Compound  Symmetry  Case  Method  Atomic volume [Å^3/atom]  experiment
CoS₆Ti₃  No. 148  -  PBEsol  15.6  -
Sc4AgNi2Li  R-3m  -  HSE06  17.6  -
MoSi₃Ti₄  No. 65  at a pressure of 8 GPa  PBEsol  13.8  -
CaH₂ (calcium dihydride)  No. 136  -  PBEsol  15.2  CaH2 (Pnma): volume 12.23 Å³/atom (293 K, diffraction)
phenanthrene (C₁₄H₁₀)  -  at a pressure of 1 GPa  r2SCAN+D3(BJ)  8.8  C14H10 (P21) at ambient pressure: volume 10.09 Å³/atom (diffraction)
Ge₂HfO₆Zr  No. 6  -  HSE06  14.1  -
ordered Zr₀.₂₅Ti₀.₇₅O₂  No. 6  -  PET-MAD-S 1.6 (machine-learned potential)  12.1  -
Au₂PdTa  No. 59  -  vdW-DF  17.7  -
Nb₂P₄Si₄TaW  No. 107  -  r2SCAN  14.9  -
Br₂La₂Sn  No. 164  -  rev-vdW-DF2  34.9  -
Ge₂HfO₈Ti  No. 82  +0.8% isotropic strain within the (001) plane  rSCAN  10.0  -
Sr3HfGeO7  I4mm  -  PBEsol  13.4  -
ZrNb3Se8  R-3m  +1.2% biaxial strain in the (0001) plane  rev-vdW-DF2  23.4  -
InLuSn₂  No. 129  -  r2SCAN  24.6  -
Cl₆CsV  No. 166  -  HSE06  32.2  -
Nb₃S₇TeW  No. 6  -2.4% isotropic strain within the (001) plane  r2SCAN+rVV10  19.5  -